1. CaBaCs₂Sb₂ (space group P4/nmm, No. 129): r2SCAN+rVV10 volume 46.6 Å³/atom
2. SmTbMn2O6 (space group P21/m): r2SCAN+U+rVV10 volume 11.5 Å³/atom
3. BiSbO₃ (space group R3̄, No. 148): hybrid DFT (HSE06) calculated band gap 3.24 eV
4. InCuPdMn (space group F4̄3m, No. 216): DFT (r2SCAN) bulk modulus 124 GPa
5. As₃F₁₃ (space group P1, No. 1): r2SCAN+D4 volume 14.6 Å³/atom
6. Mn₄Zr₂P₃ (space group P6̄2m, No. 189): DFT (r2SCAN) energy of formation -0.91 eV/atom
7. Rh₂LiP₂ (space group I4/mmm, No. 139): DFT (r2SCAN) volume 14.6 Å³/atom
8. Co₃MnB₄ (space group Pmm2, No. 25): DFT (r2SCAN) net moment 0.00 μB/atom; vs experimental value: Co0.75Mn0.25B (alloy, Pnma): saturation moment per atom 0.2646 μB (VSM)
9. ReK₃H₆ (space group Fm3̄m, No. 225): r2SCAN+rVV10 volume 15.3 Å³/atom
10. alpha-PbO2-type GeO₂: hybrid DFT (HSE06) energy of formation -1.66 eV/atom; vs experimental value: GeO2 (β, trigonal, P3121): formation enthalpy -555 kJ/mol
11. Ca₂GeSiN₄ (space group I4̄, No. 82), gap: G0W0, wavelength: 589, thickness: 500: G0W0 from r2SCAN calculated band gap by G0W0 to which the spectrum is moved 5.40 eV
12. NiCuKO₃ (space group C2/c, No. 15): DFT (r2SCAN) net moment 0.00 μB/atom